Simulation summary

We ran PET-OMat-S (machine-learned potential) on AlGa₃In₂N₆ (P3m1, trigonal) (remark: without LO-TO splitting) and found that its highest zone-center phonon is 611 cm⁻¹. When Cd₂MgSSe₂ (I-4m2, tetragonal) is calculated with SevenNet-l3i5 (machine-learned potential) (remark: without LO-TO splitting), the highest zone-center phonon is 281 cm⁻¹. When gray Se is calculated with GGA-PBEsol (remark: doubtful: it relaxed to a cell whose proportions differ from the given one's by over 8%; without LO-TO splitting), the highest zone-center phonon is 202 cm⁻¹. Experiment gives it a highest zone-centre phonon of 233 cm⁻¹ (trigonal, vibrational spectroscopy). We ran GGA-PBE on ordered In₀.₅Ga₀.₅Sb (P3m1, trigonal) (remark: without LO-TO splitting) and found that its highest zone-center phonon is 195 cm⁻¹. When O₆PbSrTi₂ (I4mm, tetragonal) (same cell size and shape as BaSrTi₂O₆) is calculated with GGA-PBE (remark: without LO-TO splitting), the highest zone-center phonon is 782 cm⁻¹. When a sheet of NiO (+1% biaxial strain in its plane) is calculated with rigid-ion Morse (force field) (remark: without LO-TO splitting), the highest zone-center phonon is 503 cm⁻¹. We ran PBE+D3(BJ) on ClPZn₂ (P3m1, trigonal) (remark: without LO-TO splitting) and found that its highest zone-center phonon is 356 cm⁻¹. When In2Ga2PAs3 (Pm) is calculated with GGA-PBEsol (remark: without LO-TO splitting), the highest zone-center phonon is 336 cm⁻¹. We ran LDA on CdHgSSe (P3m1) (-1% biaxial strain in the (0001) plane) (remark: without LO-TO splitting) and found that its highest zone-center phonon is 266 cm⁻¹. When cubic perovskite H₃KMg (-0.75% (001) biaxial strain) is calculated with SevenNet-l3i5 (machine-learned potential) (remark: without LO-TO splitting), the highest zone-center phonon is 951 cm⁻¹. We ran GFN1-xTB (tight binding) on ordered Ge₀.₂₅Si₀.₇₅ (P-4m2, tetragonal) (remark: without LO-TO splitting) and found that its highest zone-center phonon is 436 cm⁻¹. As measured, Ge0.25Si0.75 (diamond-type random alloy, Fd-3m) has a highest zone-centre phonon of 502 cm⁻¹ (film, 300 K, Raman scattering). When HfTe₂ (P-3m1, trigonal) is calculated with LDA (remark: without LO-TO splitting), the highest zone-center phonon is 188 cm⁻¹. We ran GGA-PBE on Zr4AlN3 (P63/mmc) (on the lattice of Ti4AlN3) (remark: without LO-TO splitting) and found that its highest zone-center phonon is 705 cm⁻¹. We ran GGA-PBEsol on tetragonal BaO₂ (I4/mmm, tetragonal) (under uniaxial strain of -1% in the [100] direction) (remark: without LO-TO splitting) and found that its highest zone-center phonon is 919 cm⁻¹. Experimentally, unstrained BaO2 (I4/mmm) has a highest zone-centre phonon of 843 cm⁻¹ (powder, Raman). When fluorite-type LuH2 (Fm-3m) (-0.75% biaxial strain in the (110) plane) is calculated with PET-OMAD-S (machine-learned potential) (remark: without LO-TO splitting), the highest zone-center phonon is 1209 cm⁻¹. Experiment gives unstrained LuH2 (Fm-3m) a highest zone-centre phonon of 1200 cm⁻¹ (powder, Raman spectroscopy). We ran r²SCAN on B1 CNb (remark: without LO-TO splitting) and found that its highest zone-center phonon is 500 cm⁻¹. In the lab, CNb (Fm-3m) shows a zone-centre TO phonon of 17 THz (zone-centre optical mode, TO and LO not distinguished). We ran GGA-PBEsol on As₂SiZn (I-42d, tetragonal) (same cell size and shape as CdSiAs₂) (remark: without LO-TO splitting) and found that its highest zone-center phonon is 348 cm⁻¹. When LiBiO3 (R-3) is calculated with GGA-PBE (remark: without LO-TO splitting), the highest zone-center phonon is 518 cm⁻¹. We ran GFN1-xTB (tight binding) on ordered Si₀.₅Ge₀.₅ (P2₁/m, monoclinic) (biaxially strained by +2.4% in the (001) plane, cell otherwise fixed) (remark: without LO-TO splitting) and found that its highest zone-center phonon is 382 cm⁻¹. When Si0.5Ge0.5 (diamond-type random alloy, Fd-3m) is measured, the highest zone-centre phonon is 490 cm⁻¹ (film, 300 K, Raman scattering). We ran PET-OMat-S (machine-learned potential) on AlCTi₃ (Pm-3m, cubic) (remark: without LO-TO splitting) and found that its highest zone-center phonon is 699 cm⁻¹. When Zr12MnCoTe4 (P-62m) is calculated with SevenNet-0 (machine-learned potential) (remark: without LO-TO splitting), the highest zone-center phonon is 210 cm⁻¹. When Al₂GaIn₃Sb₆ (P-4m2, tetragonal) (+1% (001) biaxial strain) is calculated with MACE-MPA-0 (machine-learned potential) (remark: without LO-TO splitting), the highest zone-center phonon is 279 cm⁻¹. We ran r²SCAN on Ca3SiSe (Imma) (remark: without LO-TO splitting) and found that its highest zone-center phonon is 283 cm⁻¹. When ordered Cs₀.₅Li₀.₅Ta₀.₅Nb₀.₅O₃ (R3m, rhombohedral) is calculated with MACE-MPA-0 (machine-learned potential) (remark: without LO-TO splitting), the highest zone-center phonon is 834 cm⁻¹.